Computed values

| formula | space group | system | theory | remark | result | experimental value |
|---|---|---|---|---|---|---|
| ordered Cd$_{0.125}$Zn$_{0.875}$Se$_{0.25}$Te$_{0.75}$ | Pmm2 | -1.6% biaxial strain in the (010) plane | r2SCAN | - | energy relative to the unstrained cell 4.358 meV/atom; mean in-plane stress, positive in tension -1.583 GPa | - |
| HgP2 | P63/mmc | - | TASK | - | computed band gap 1.04 eV | - |
| RuPd$_5$ | P$\bar{6}$2m | -1.5% uniaxial strain along [11-20] | r2SCAN | - | mean transverse strain 0.544 % | - |
| HgAg$_2$I$_4$ | I$\bar{4}$2m | - | PET-MAD-S 1.6 (machine-learned potential) | - | volume 38.2 Å³ per atom | HgAg2I4 (I-4): volume = 36.01 Å³/atom (diffraction) |
| ordered Cd$_{0.25}$Zn$_{0.75}$S$_{0.75}$Te$_{0.25}$ | P3m1 | at 2 GPa | HSE06 | without LO-TO splitting | highest zone-center phonon 344 cm⁻¹ | - |
| HfZrTiTe$_6$ | P3m1 | - | HSE12+SOC | - | computed band gap 0.00 eV | - |
| ScFeO$_3$ | Amm2 | - | PBEsol | not the ground state | density of states within about 0.2 eV of the Fermi level 0.386 states/eV per atom; spin polarisation near the Fermi level -40.02 %; shear modulus (Hill average) 44.09 GPa; Young's modulus (Hill average) 116.8 GPa; largest spin moment on one atom 3.286 μB; Poisson's ratio (Hill average) 0.325 | ScFeO3 (R3c): ordered moment = 3.71 μB (for Fe, roughly, at 5 K) |
| 8H-SiC | P63mc | -1.5% uniaxial strain along [1-100] | r2SCAN | - | static dielectric constant 9.9 | unstrained SiC (α, 6H, P63mc): static permittivity = 10.2 |
| Ta$_2$VCo$_2$Cu | C2/m | - | PBEsol | - | volume 13.0 Å³ per atom | - |
| CaBi$_2$HfO$_6$ | R3 | -2.4% biaxial strain in the (0001) plane | GW (G₀W₀@r²SCAN) | - | computed band gap 4.42 eV | - |
| ε-CoSi | - | - | PBEsol | - | shear modulus (Hill average) 128.2 GPa; Young's modulus (Hill average) 327.0 GPa; elastic constant C11 407.9 GPa; elastic constant C12 159.0 GPa; elastic constant C44 130.8 GPa; Poisson's ratio (Hill average) 0.275 | C11 = 345.3 GPa (single crystal, 300 K), C12 = 131.3 GPa (single crystal, 300 K), C44 = 115.9 GPa (single crystal, 300 K) |
| zinc-blende MgSe | F$\bar{4}$3m | +2.4% biaxial strain in the (111) plane, other dimensions held | r²SCAN+D3(BJ) | - | energy relative to the unstrained cell 10.69 meV/atom; mean in-plane stress, positive in tension 2.631 GPa | - |